Computed values

Formula, Symmetry, Case, Functional, Remark, Result, observed
CrB-type nickel monoboride, -, -, r²SCAN, -, electron-phonon coupling parameter 0.229; electron mean free path at room temperature 12.09 nm, -
diniobium carbide, "P-3m1, no. 164", -, revPBE, -, calculated bandgap 0.00 eV, "NbC0.5 (alloy, orthorhombic): band gap 0 eV (a metal, no gap)"
MgZnSe2, "R-3m, no. 166", +3.38% [11-20]/[0001] shear strain, r²SCAN, doubtful, electron band mass 0.28 m_e, -
B2PN, "P-4m2, no. 115", -, GGA-PBEsol, -, average volume per atom 8.6 Å³ per atom, -
LuCu2Si2, I4/mmm, -, r²SCAN, -, N(E) within ~0.2 eV of E_F 0.188 states/eV per atom, -
K2O6BrCl, "R3m, no. 160", -, r²SCAN, -, direction-averaged hole mass m_h (harmonic mean) 2.153 m_e; ΔH_mix relative to KO3Br (R3m) and KO3Cl (R3m) 6.968 meV atom⁻¹, -
palladium(II) selenide, "P4_2/mmc, no. 131", -, GGA-PBEsol, -, average volume per atom 21.5 Å³ per atom, "PdSe (P42/mbc): volume 19.50 Å³/atom (153 K, diffraction)"
Zn2STe, P3m1, +2% biaxial strain in the (0001) plane, GGA-PBEsol, -, elastic stiffness constant C33 110.5 GPa; elastic stiffness constant C44 22.36 GPa; strain energy per atom 5.699 meV atom⁻¹; ⟨σ_∥⟩ (tension positive) 2.245 GPa; Poisson's ratio (Voigt–Reuss–Hill average) 0.292; v_L (polycrystal) 4.183 km/s, -
magnesium oxide, -, pressurized to 6 GPa, GGA-PBEsol, -, lattice parameter a 4.162 Å; crystal density 3.714 g/cc; average nearest-neighbor distance 2.081 Å; minimum first-shell distance around Mg 2.081 Å; distance from Mg to its farthest first-shell neighbor 2.081 Å; volumetric change -3.460 %, "MgO (Fm-3m) at ambient pressure: density 3.58 g/cm³ (Irtran 5); MgO (rock-salt, Fm-3m) at ambient pressure: a = 4.21 Å (298 K)"
NiAg, "I4_1/amd, no. 141", -, r²SCAN, -, magnetic moment 0.27 Bohr magnetons per atom, -
PbHgO2, "R-3m, no. 166", lattice fixed to that of BaHgO2, HSE06@PBE, -, calculated bandgap 2.55 eV, -
aluminum arsenide, -, -1.5% (001) biaxial strain, DFT-LDA, -, strain energy per atom 3.723 meV atom⁻¹; ⟨σ_∥⟩ (tension positive) -1.813 GPa, -
rock salt hafnium nitride, "Fm-3m, no. 225", -, GGA-PBEsol, -, lattice parameter a 4.490 Å; crystal density 14.12 g/cc; average nearest-neighbor distance 2.245 Å, "a = 4.525 Å (rock-salt), density 13.9 g/cm³ (cubic)"
silicon, -, pressurized to 4.5 GPa, GW (G0W0 from PBE), -, calculated E_g (direct) 3.202 eV, Si (Fd-3m) at ambient pressure: smallest direct gap 3.4 eV (300 K)
WMoGe2Si2, P4/mmm, -, MACE-MPA-0 (machine-learned potential), without LO-TO splitting, highest-frequency Γ mode without LO–TO splitting 378 cm⁻¹, -
AlBP2, "R3m, no. 160", -0.5% (11-20) biaxial strain, MACE-MPA-0 (machine-learned potential), -, strain energy per atom 0.429 meV atom⁻¹; ⟨σ_∥⟩ (tension positive) -0.845 GPa, -
ZnGeN2, R-3m, -1% biaxial strain in the (0001) plane, DFT-LDA, -, calculated E_g (direct) 1.005 eV, "unstrained ZnGeN2 (orthorhombic, Pna21): band gap 3.3 eV"
zinc telluride, -, -1.2% (001) biaxial strain, Stillinger-Weber (force field), -, strain energy per atom 1.766 meV atom⁻¹; ⟨σ_∥⟩ (tension positive) -0.838 GPa, -
zinc blende boron phosphide, -, -, HSE, -, calculated E_g (direct) 4.390 eV, "BP (F-43m): smallest direct gap 4.25 eV (film, photo- and electroreflectance)"
cubic potassium antimonide, -, -, MS2, -, electron band mass 0.16 m_e, -
molybdenum phosphide, "P-6m2, no. 187", -, GGA-PBE, -, N(E) within ~0.2 eV of E_F 0.411 states/eV per atom; mean Fermi speed 5.949 10⁵ m/s, -
fcc calcium, "Fm-3m, no. 225", pressurized to 1 GPa, PET-MAD-S 1.6 (machine-learned potential), -, average volume per atom 40.9 Å³ per atom, "Ca (Fm-3m) at ambient pressure: volume 43.63 Å³/atom (299 K, diffraction)"
Ta2AgAl5, P4/mmm, -, r²SCAN+D3(BJ), -, average volume per atom 16.0 Å³ per atom, -
Ti2PtAl, P3m1, on the lattice of Ti2CuAl, GGA-PBEsol, doubtful, mean Fermi speed 2.726 10⁵ m/s, -